| Crystal | Space group | System | measured | Functional | Remark | Calculated bandgap [eV] |
|---|---|---|---|---|---|---|
| iron monoboride | I4₁/amd, #141 | - | FeB (Pnma): band gap 0 eV (a metal, no gap) | rev-vdW-DF2 | - | 0.00 |
| MgPb3O4 | P4mm | - | - | revTPSS | - | 1.69 |
| MgZnO2 | P3m1 | - | Mg0.5Zn0.5O (alloy): band gap 4.5 eV (film, metastable solid solution) | DFT-PBE | - | 1.82 |
| rutile ZnF2 | P42/mnm | +3% uniaxial strain along [001] | unstrained ZnF2 (P42/mnm): band gap 7.0 eV | DFT-r2SCAN | - | 4.35 |
| HfSSe | P3m1 | at 0.5 GPa | - | GW (G0W0 from PBE) | - | 1.23 |
| TaC | R3m | - | - | revPBE | - | 0.00 |
| β-K₂Hg₃Ge₂S₈ | - | - | band gap 2.7 eV | r2SCAN+D3(BJ) | - | 1.74 |
| ordered Nb₀.₅Ta₀.₅CrN | P4mm, #99 | cell parameters taken from NbWCr₂N₂ | - | RPBE | - | 0.00 |
| rock-salt germanium selenide | - | - | GeSe (Pnma): band gap 1.2 eV (optical) | AM05 | - | 0.00 |
| Hf3SiO8 | Pmm2 | - | - | LAK | - | 3.65 |
| InSbSTe₂ | - | two-dimensional structure | - | HSEsol | - | 0.91 |
| AlGaSb2 | P3m1 | - | - | DFT-HSE06 | - | 0.75 |
| wurtzite AlAs | P63mc | - | AlAs (F-43m): band gap 2.17 eV (298 K) | HSEsol | - | 2.37 |
| γ-tellurium dioxide | - | under uniaxial strain of +1.6% in the [100] direction | unstrained TeO2 (α, P41212): optical gap 3.75 eV | HSE06@PBE | - | 4.07 |
| CoPtNi₂Si₄ | P2₁/m, #11 | - | - | LDA (VWN) | - | 0.00 |
| YInSe₂Cl₂ | - | two-dimensional structure | - | GLLB-SC | - | 4.19 |
| ordered LiTa₀.₅Nb₀.₅Se₃ | R3, #146 | - | - | HSE06@PBE | - | 1.14 |
| gallium arsenide | Pa3̄, #205 | cell parameters taken from InAs | unstrained GaAs (phase not stated): band gap 1.42 eV (crystalline material) | PBE0 | doubtful: the k-mesh, or the interpolation on it, may be too coarse | 0.67 |
| Sc₄In₃N₇ | R3̄m, #166 | R3̄m-type order, 43% pairs of dissimilar atoms | - | DFT-PBEsol | - | 1.22 |
| ordered ZrGe₀.₇₅Sn₀.₂₅ | P3m1, #156 | ε_biax = +2.4% in the (0001) plane, all other strains zero | - | DFT-r2SCAN | - | 0.00 |
| HfSnO₄ | I4₁/a, #88 | P = 12 GPa | - | HSE06@PBE | - | 5.23 |
| CdSn₅Se₆ | Cmm2, #35 | under uniaxial strain of -0.5% in the [010] direction | - | rVV10 | - | 0.00 |
| InSbTe₃ | Immm, #71 | P = 6 GPa | - | DFT (LDA) | - | 0.00 |
| MoSeTe | P6̄m2, #187 | biaxial ε_∥ = -3%, (0001) plane | - | DFT (LDA) | - | 0.15 |
| SnSi2Ge3 | P3m1 | +1% biaxial strain in the (0001) plane | - | DFT (LDA) | - | 0.00 |
| GeBi₂Sb₂Se₇ | P3m1, #156 | +1.5% shear, axes [11̄00] and [0001] | - | PBE0@PBE | doubtful: the step to a band edge, which was taken from another method's bands, may not hold here | 0.74 |
| SnGeO4 | - | sheet | - | HSE06+D3(BJ) | - | 4.43 |
| TaO2F | P42/mmc | +3% biaxial strain in the (001) plane | unstrained TaO2F (perovskite-type with empty A site, Pm-3m): band gap 4.1 eV (powder, diffuse reflectance) | HSE06@PBE | - | 3.73 |
| cubic perovskite sodium niobate | - | - | band gap 3.29 eV (cubic perovskite) | PBE0@PBE | - | 4.20 |
| InGaSb2 | P3m1 | -3.6% biaxial strain in the (10-10) plane | unstrained Ga0.5In0.5Sb (alloy, F-43m): band gap 0.34 eV | DFT-HSE06 | doubtful: the step to a band edge, which was taken from another method's bands, may not hold here | 0.00 |
| LiNiF₄ | Cmmm, #65 | - | - | DFT-r2SCAN | - | 0.36 |
| Ti₂HfCN₂ | P3m1, #156 | biaxial ε_∥ = +2.4%, (0001) plane | - | DFT-PBEsol | - | 0.00 |